First-principles data

GGA-PBEsol predicts that cubic silver niobate has a cell volume per atom of 12.3 Å³ per atom. Experiment gives AgNbO3 (Pbcm) a volume of 12.15 Å³/atom (292 K, diffraction). MACE-MPA-0 (machine-learned potential) predicts that MoTaAs2 in P-3m1 has a cell volume per atom of 16.6 Å³ per atom. BLYP gives Hg6TeSSe4 in Cm a cell volume per atom of 33.9 Å³ per atom. GGA-PBEsol gives ordered Sc0.5Ga0.25Al0.25N in P1 (remark: doubtful: it relaxed to a cell whose proportions differ from the given one's by over 8%) a cell volume per atom of 10.1 Å³ per atom. optB86b-vdW predicts that PdRuAs in F-43m has a cell volume per atom of 16.0 Å³ per atom. GGA-PBEsol predicts that ScTeSe in Cmcm has a cell volume per atom of 25.5 Å³ per atom. GGA-PBEsol gives CuMgCa in Pbcm a cell volume per atom of 22.3 Å³ per atom. SevenNet-l3i5 (machine-learned potential) predicts that Ga2LuCeO6 in R32 has a cell volume per atom of 11.5 Å³ per atom.